Calculated properties

Q: What does QSGW give for hexagonal InGaO3 (P63/mmc)?
A: The computed band-gap energy is 4.48 eV.
In experiments on InGaO3 (β-Ga2O3 type, C2/m), the band gap is 3.3 eV (approximate).

Q: What does HISS give for Ta$_3$MoO$_8$ (I4/mmm) (remark: doubtful)?
A: The computed band-gap energy is 1.13 eV.

Q: What does HSE06 give for Mg$_2$Cd$_3$Se$_3$Te$_2$ (R3m) ((10$\bar{1}$0)-plane biaxial strain: -4.5%, cell clamped out of plane)?
A: The computed band-gap energy is 1.22 eV.

Task: estimate the HSE06 result for Cr$_2$Te$_2$BrI (Pmm2) (spin-unpolarized).
Answer: computed band-gap energy 0.00 eV

Q: What does HSE06 give for Li$_5$SbO$_5$ (C2/m) (in the unit cell of Li$_5$BiO$_5$)?
A: The computed band-gap energy is 4.48 eV.

Q: What does LDA give for 1T-HfS2 (P-3m1) (+2% uniaxial strain along [0001])?
A: The computed band-gap energy is 1.01 eV.
In the lab, unstrained HfS2 (1T, CdI2-type, P-3m1) shows a band gap of 1.99 eV (300 K, optical absorption).

Task: estimate the DSH result for α-CF$_4$ (C2/c) (under 1.5 GPa pressure).
Answer: computed band-gap energy 17.60 eV

Task: estimate the r²SCAN result for Co$_3$Al$_2$ (R$\bar{3}$m) ([0001] axis strained uniaxially by +1.6%).
Answer: computed band-gap energy 0.00 eV

Task: estimate the HSE12s result for ZrTi2MoZn2 (Cmmm) (+3% uniaxial strain along [001]).
Answer: computed band-gap energy 0.00 eV

Task: estimate the PBEsol result for Mg$_2$CdZnO$_4$ (P3m1) (+2.4% equibiaxial strain in (0001)).
Answer: computed band-gap energy 0.78 eV

Q: What does r²SCAN give for TiCo$_2$Al$_5$ (I4/mmm)?
A: The computed band-gap energy is 0.00 eV.

Q: What does HSE06+D3 give for ZrS$_3$ (P2$_1$/m) (-2.25% strain along [001], no Poisson relaxation)?
A: The computed band-gap energy is 2.00 eV.
As measured, unstrained ZrS3 (monoclinic, P21/m) has an optical gap of 2.17 eV (single crystal, optical transmission).

Task: estimate the GLLB-SC result for Sr$_2$CN$_2$H$_2$ (P$\bar{3}$m1).
Answer: computed band-gap energy 6.20 eV

Task: estimate the HSE06 result for wurtzite GaP (P63mc).
Answer: computed band-gap energy 2.18 eV
Experimentally, GaP (wurtzite, P63mc) has a band gap of 2.13 eV (nanostructure, 4 K).

Q: What does N12 give for InGaTa$_2$O$_8$ (Cm)?
A: The computed band-gap energy is 4.09 eV.

Q: What does HSE06 give for Y$_3$Fe$_2$B$_2$N$_3$ (I4/mmm) (spin-unpolarized)?
A: The computed band-gap energy is 0.00 eV.